Calculations on Co1 Fe1 in #221 (uniaxial strain ε = -1% along [111]) with rSCAN yield a N(E) within ~0.2 eV of E$_F$ of 0.383 states/eV per atom, an avg. Fermi velocity v$_F$ of 5.502 10⁵ m/s, a spin polarization P close to the Fermi level of -28.20 %, a highest spin magnetic moment among all atomic sites of 3.035 μB, an energy difference ΔE with respect to the unstrained lattice of 1.161 meV/atom and a uniaxial tensile stress (negative in compression) of -3.486 GPa. Experimentally, unstrained Co1 Fe1 (ordered CsCl type, Pm-3m) has an ordered moment of 3.05 μB (for Fe, approximate).
Calculations on InVC2 in P3m1 (-2% uniaxial strain along [0001]) with GGA-PBE yield a unit-cell parameter a of 3.523 Å, a lattice constant c of 10.33 Å, a crystal density of 5.675 g/cc, a mean nearest-neighbour (NN) spacing of 1.993 Å, a distance from carbon to the closest atom in its first coordination shell of 1.829 Å and a distance from C to its farthest first-shell neighbor of 2.206 Å.
Calculations on Cr1 Na1 O2 in #12 (under +1.12% shear between [010] and [001]) with r2SCAN meta-GGA yield a highest spin magnetic moment among all atomic sites of 2.828 μB, an energy difference ΔE with respect to the unstrained lattice of 0.277 meV/atom and a shear stress of 0.785 GPa.
With rigid-ion Morse (force field), we obtain for cubic BaTiO3 in Pm-3m (-1% biaxial strain in the (111) plane) an energy difference ΔE with respect to the unstrained lattice of 3.120 meV/atom and an average in-plane stress (tensile positive) of -3.966 GPa.
With SevenNet-0 (machine-learned potential), we obtain for Ge5 Si3 in #8 (uniaxial strain ε = -1% along [010]) an energy difference ΔE with respect to the unstrained lattice of 0.528 meV/atom and a uniaxial tensile stress (negative in compression) of -0.750 GPa.
With PET-OMAD-S (machine-learned potential), we obtain for Ga2 In1 La2 N7 Sc2 in #44 a min. optical phonon freq. at Γ (imag. as negative) of -274.4 cm-1.
Calculations on Cd3 S2 Se1 in #156 (uniaxial strain ε = -1% along [0001]) with MACE-MPA-0 (machine-learned potential) yield a volume of 27.4 Å^3/atom.
With GGA-PBEsol, we obtain for In5 N6 Y1 in #164 a bulk modulus of 175 GPa.
With r2SCAN meta-GGA, we obtain for HfTiSn2S8 in C2/m a distance from hafnium to the closest atom in its first coordination shell of 2.533 Å and a distance from Hf to its farthest first-shell neighbor of 2.582 Å.
With PBEsol+D3(BJ), we obtain for Ga1 O4 Sc1 Zn1 in #160 (remark: without LO-TO splitting) a highest-frequency Γ mode without LO–TO splitting of 662 cm-1.
With r2SCAN meta-GGA, we obtain for Gd1 Ge2 Ru2 in #139 (at the lattice parameters of GdRu$_2$Si$_2$) a N(E) within ~0.2 eV of E$_F$ of 0.467 states/eV per atom, a spin polarization P close to the Fermi level of -5.78 % and a highest spin magnetic moment among all atomic sites of 6.832 μB.
Calculations on Li2 Nb1 O6 Ta1 in #5 (uniaxial strain ε = -1% along [010]) with GGA-PBEsol yield a unit-cell parameter a of 5.058 Å, a unit cell dimension b of 9.499 Å, a lattice constant c of 5.047 Å, a crystal density of 5.393 g/cc, a mean nearest-neighbour (NN) spacing of 1.981 Å and a distance from niobium to the closest atom in its first coordination shell of 1.953 Å.
Calculations on Mo1 N5 Ti4 in #166 with SCAN yield a N(E) within ~0.2 eV of E$_F$ of 0.401 states/eV per atom.
With r2SCAN meta-GGA, we obtain for Cd1 Ge1 O6 Zn4 in #8 (remark: doubtful: it includes the strain energy of another functional's geometry) a formation energy per atom of -1.37 eV/atom.
With r2SCAN meta-GGA, we obtain for SnGeO4 in Cmmm a m$_e$* of 0.22 m_0.
Calculations on O2 Sn1 Zn1 in #156 with GGA-PBEsol yield a min. optical phonon freq. at Γ (imag. as negative) of 52.54 cm-1.
Calculations on AgCuPtSn in F-43m with LDA (VWN) yield a N(E) within ~0.2 eV of E$_F$ of 0.338 states/eV per atom and an avg. Fermi velocity v$_F$ of 9.725 10⁵ m/s.
With r2SCAN meta-GGA, we obtain for a freestanding sheet of Br1 Cr1 O1 (at the lattice parameters of CrOCl) a directionally averaged hole effective mass (harmonic mean) of 0.843 m_0 and a highest spin magnetic moment among all atomic sites of 2.442 μB.
With rVV10, we obtain for Ge2TeSe in Pmc21 (+2.4% biaxial strain in the (001) plane) (remark: without LO-TO splitting) a highest-frequency Γ mode without LO–TO splitting of 199 cm-1.
Calculations on S4 Se2 Sn2 Ta1 in #156 (at the lattice parameters of VSn$_2$S$_4$Se$_2$) with PBE+D3(BJ) yield a mean nearest-neighbour (NN) spacing of 2.569 Å and an average Ta-site bond length (6 nearest neighbors) of 2.567 Å.
With DFT-LDA, we obtain for Ge2 Si2 Ti1 Zr1 in #3 (-1% (001) biaxial strain) a N(E) within ~0.4 eV of E$_F$ of 0.370 states/eV per atom.
With r2SCAN+rVV10, we obtain for HfZrCl6 in P312 a computed band gap of 0.00 eV.
With DFT-LDA, we obtain for Mn3IrCu2Al6 in P2/m (at 4.5 GPa) a N(E) within ~0.4 eV of E$_F$ of 0.526 states/eV per atom, a spin polarization P close to the Fermi level of -33.34 % and a highest spin magnetic moment among all atomic sites of 1.939 μB.
With PET-MAD-S 1.6 (machine-learned potential), we obtain for N2 Si1 Zn1 in #187 a formation energy per atom of 0.32 eV/atom.
Calculations on clausthalite (PbSe) with DFT-LDA (remark: without LO-TO splitting) yield a highest-frequency Γ mode without LO–TO splitting of 57 cm-1. Measurements on it find a zone-centre TO phonon of 44 cm⁻¹ (NaCl type, 77 K).
Calculations on Na1 Pt4 Sb2 in #166 with r2SCAN meta-GGA yield a unit-cell parameter a of 4.466 Å, a lattice constant c of 24.29 Å, a crystal density of 12.43 g/cc and a mean nearest-neighbour (NN) spacing of 2.703 Å.
With r2SCAN meta-GGA, we obtain for B1 Sb1 in #216 a crystal density of 6.062 g/cc, a mean nearest-neighbour (NN) spacing of 2.276 Å, a unit-cell parameter a of 5.257 Å and an average Sb-site bond length (4 nearest neighbors) of 2.276 Å.
Calculations on Ca1 H2 O2 in #164 (+3% (0001) biaxial strain) with PBE+D3(BJ) yield a volume of 11.1 Å^3/atom. Experiment gives unstrained Ca1 H2 O2 (P-3m1) a volume of 10.96 Å³/atom (diffraction).
With AM05, we obtain for wurtzite InSb (-1% (0001) biaxial strain) a volume of 34.9 Å^3/atom. In experiments on unstrained InSb (F-43m), the volume is 34.12 Å³/atom (diffraction).
Calculations on MoMn5Ir2 in Amm2 (+0.8% biaxial strain in the (010) plane) with GGA-PBEsol yield a distance from Mn to its farthest first-shell neighbor of 2.791 Å and a relative change in the (010) interplanar spacing of -0.552 %.
Calculations on O6 Si2 Sn1 in #15 with GLLB-SC (remark: doubtful) yield a directionally averaged hole effective mass (harmonic mean) of 3.962 m_0.
With MACE-MPA-0 (machine-learned potential), we obtain for Cd2 S3 Te1 Zn2 in #156 a formation energy per atom of -0.59 eV/atom.